DFT-PBE run on gamma-TiCu (space group P4/nmm), at 2 GPa finished: cell volume per atom = 14.2 Å³ per atom; vs expt.: TiCu (P4/nmm) at ambient pressure: volume 14.22 Å³/atom (diffraction)
PET-MAD-S 1.6 (machine-learned potential) run on AlB2N3 (space group P6_3mc, #186), +1% biaxial strain in the (0001) plane finished: cell volume per atom = 7.5 Å³ per atom
DFT (r2SCAN) run on Si5C3 (space group Pm) finished: cell volume per atom = 12.7 Å³ per atom
DFT-PBE run on Li2TaPO6 (space group R3, #146) finished: cell volume per atom = 9.1 Å³ per atom
PET-OMAD-S (machine-learned potential) run on ordered NbAs0.5P0.5 (space group Imm2, #44), -1.5% biaxial strain in the (001) plane finished: cell volume per atom = 16.2 Å³ per atom
vdW-DF-C09 run on Pt2CuIn (space group P4/mmm) finished: cell volume per atom = 15.4 Å³ per atom
DFT-PBE run on Li2GaAlO4 (space group C2/m), +2% biaxial strain in the (001) plane finished: cell volume per atom = 8.9 Å³ per atom
DFT-PBE run on VReIrPt (space group Pmm2, #25), -3% biaxial strain in the (001) plane finished: cell volume per atom = 13.9 Å³ per atom
DFT (r2SCAN) run on ordered KCl0.5Br0.5 (space group Cm, #8) finished: cell volume per atom = 33.5 Å³ per atom
DFT-PBE run on B2NP (space group R3m), +1% biaxial strain in the (0001) plane finished: cell volume per atom = 9.0 Å³ per atom
SevenNet-l3i5 (machine-learned potential) run on Pb2SO5 (space group C2/m) finished: cell volume per atom = 16.5 Å³ per atom; vs expt.: volume 15.39 Å³/atom (diffraction)
PBE+U run on Cs3Mn2ZnF9 (space group P6_3/mmc, #194) finished: cell volume per atom = 17.3 Å³ per atom